D023 TiAl3, (100) face, 3.9 Å film by DFT-r2SCAN → E_vac − E_F 4.27 eV
VAlO3 [R-3], (0001) surface, 18.2 Å film by DFT-PBEsol → average nearest-neighbor distance 1.874 angstrom, slab thickness between the outermost nuclei 16.80 angstrom, minimum interatomic distance 1.805 angstrom
GeP [C2/m], sheet, 1 layer by r2SCAN+rVV10 → ionization potential 5.86 eV
Nb2SC MAX phase, P replacing C, 1 in 8 by LAK → N(E) within ~0.4 eV of E_F 0.447 states/eV per atom
β-Ga2O3 [C2/m], (100) surface, 17.9 Å film by RPBE → electron affinity χ 4.52 eV; vs expt.: electron affinity 4 eV (single crystal, (100) face, photoemission spectroscopy)
orthorhombic Pd1 Si2 Ti1 [Pmn21], (100) face, 7.8 Å film by DFT-PBE → surface energy per unit area 1.11 J/m2
rhombohedral C2 Nb1 V1 [R-3m] by DFT-PBEsol → lattice parameter along the a axis 3.048 angstrom, c 14.77 angstrom
orthorhombic PtSi [Pnma], (001) face, 11.8 Å film by optB88-vdW → calculated E_g 0.00 eV; vs expt.: bulk PtSi (B31, Pnma): band gap 0 eV (a metal, no gap)
orthorhombic Mn1 Rb2 S2 [Ibam] by r2SCAN+rVV10 (remark: not the ground state) → largest on-site spin moment 4.218 μ_B
Bi2 Se3, neutral Se vacancy defect (3-fold site) in a sheet, 35-atom cell by PBE+D3 → ionization potential 5.39 eV
Al4P3As [Cm] by PET-MAD-S 1.6 (machine-learned potential) → formation enthalpy -0.70 eV/atom
rhombohedral Cd2 Se2 Te3 Zn3 [R3m] by DFT-PBE (remark: without LO-TO splitting) → highest phonon wavenumber at q = 0 (without LO–TO splitting) 217 cm^-1
trigonal Al2 As3 Ga1 [P3m1], neutral As vacancy defect (next to 3 Al and 1 Ga), 24-atom cell by DFT-r2SCAN (remark: doubtful: the moment doesn't fit the electron count, so bands are partly filled on this k-mesh) → cell spin magnetic moment 0.888 μ_B, largest on-site spin moment 0.058 μ_B
cubic SrTiO3, Ba replacing Sr, 1 in 8 by DFT-PBE → substitution energy E_sub 0.37 eV
hexagonal Pt2 Si1 [P-62m] by r2SCAN+rVV10 (remark: doubtful: it includes the strain energy of another functional's geometry) → formation enthalpy -0.65 eV/atom; vs expt.: Pt2 Si1 (I4/mmm): formation enthalpy -213.4 kJ/mol
tetragonal Ag2 Al3 Ni1 [P4/mmm], (110) face, 4.2 Å film by DFT (LDA) (remark: doubtful: it includes the strain energy of another functional's geometry) → surface energy per unit area 1.45 J/m2